First-principles data

compound, space group, system, functional, remark, volume [Å3/atom], experiment
GaCu2Zn4, I4/mmm, -, DFT (PBEsol), -, 14.3, -
AgSbSe3, Cmcm, -, MACE-MPA-0 (machine-learned potential), -, 25.5, -
CuIr2Ba, R3m, -, MACE-MPA-0 (machine-learned potential), -, 23.5, -
Al2Mg6N, Fm-3m, -, PET-OMAD-S (machine-learned potential), -, 18.1, -
Ba2N2Te, C2/m, -, DFT (r2SCAN), -, 28.0, -
AlAgSc, P-6m2, -, vdW-DF3-opt1, -, 18.3, -
InAlN2, R-3m, +1.6% biaxial strain in the (11-20) plane, DFT (LDA), -, 10.5, -
ZnHgBeS3, Imm2, -, r2SCAN+D4, -, 19.4, -
ZnRu2V, P4/mmm, under 8 GPa pressure, DFT (r2SCAN), -, 12.9, -
BeSr2P2, Cmc2_1, -, DFT (r2SCAN), -, 24.8, -
BiHgRbBr3Cl3, P1, -, MS-PBEl, -, 43.5, -
full-Heusler TaFe2Al, Fm-3m, +0.8% biaxial strain in the (110) plane, MS2, -, 12.8, -
Sr2SbI, R-3m, -, SCAN+rVV10, -, 39.5, -
CdZrZnSn, Pmmm, -, SOGGA, -, 19.1, -
Pb3BeS4, I-42m, -, DFT (PBEsol), -, 28.0, -
ZnTe (zinc telluride), -, -, DFT (LDA), -, 26.6, volume = 28.22 Å³/atom (diffraction)
Sn3ZnPb2S6, C2/m, -, DFT (PBEsol), -, 23.3, -
Sr2MgZr3N6, C2/m, -, DFT (LDA), -, 13.1, -
TaScB4, P6/mmm, -, DFT (PBEsol), -, 9.3, -
OsCs2O2F4, C2/m, -, DFT (r2SCAN), -, 18.8, -
Al2PdAgTa2, C2/m, -, EAM (force field), doubtful: it relaxed to a cell whose proportions differ from the given one's by over 8%, 17.1, -
In5P2As2Sb, Cm, -, GFN1-xTB (tight binding), -, 28.4, -
Ti3ZrHf2N6, C2/m, under 12 GPa pressure, TM, -, 10.2, -
Ga2CuLaCd, I-4m2, -, AM05, -, 19.9, -